HfO<sub>4</sub>Zr in R-3m, rhombohedral, at p = 1.5 GPa by DFT-PBEsol → average volume per atom 10.6 Å3/atom
CrN<sub>2</sub>Nb<sub>2</sub>W in P4mm, tetragonal by DFT (r2SCAN) → average volume per atom 11.8 Å3/atom
HfN<sub>5</sub>Nb<sub>2</sub>Zr<sub>2</sub> in I4mm, tetragonal, at p = 20 GPa by BLYP → average volume per atom 11.2 Å3/atom
GeMoS4 in Imma by rev-vdW-DF2 → average volume per atom 20.1 Å3/atom
CsAs4F13 in I-4 by DFT-PBEsol (remark: doubtful) → average volume per atom 17.0 Å3/atom; vs observed: volume = 17.10 Å³/atom (200 K, diffraction)
AsGa<sub>2</sub>P in P3m1, trigonal, (0001) in-plane biaxial strain of +3% by DFT (LDA) → average volume per atom 22.0 Å3/atom
ErNi4B4 in P42/n by DFT-PBE → average volume per atom 10.4 Å3/atom
Au2WS4 in P-42m, -3% uniaxial strain along [110] by PBE+D3(BJ) → average volume per atom 23.8 Å3/atom
Mg2Zn3O5 in I-4m2 by MACE-MPA-0+D3(BJ) (machine-learned potential) → average volume per atom 12.0 Å3/atom
Co<sub>2</sub>DyP<sub>2</sub>Sm<sub>2</sub> in Pbcm, orthorhombic by DFT-PBE → average volume per atom 18.6 Å3/atom
Al<sub>4</sub>As<sub>3</sub>O<sub>16</sub>P in I-4, tetragonal, [001] axis strained uniaxially by +3% by DFT-PBE → average volume per atom 16.9 Å3/atom
Ba<sub>2</sub>CaIrO<sub>6</sub> in Fm-3m, cubic by DFT-PBEsol (remark: not the ground state) → average volume per atom 14.6 Å3/atom; vs observed: volume = 14.63 Å³/atom (298 K, diffraction)
BiZn in Pbca, orthorhombic by DFT-PBEsol → average volume per atom 26.3 Å3/atom; vs observed: BiZn (P63mc): volume = 33.44 Å³/atom (diffraction)
Hf<sub>3</sub>Se<sub>8</sub>Ti in Pmm2, orthorhombic by MACE-MPA-0 (machine-learned potential) → average volume per atom 30.4 Å3/atom
MgO<sub>2</sub>Zn in R-3m, rhombohedral, [0001] axis strained uniaxially by +2% by DFT-PBEsol → average volume per atom 9.6 Å3/atom
GeRu<sub>2</sub>Si in P2<sub>1</sub>, monoclinic by MACE-MPA-0 (machine-learned potential) → average volume per atom 13.9 Å3/atom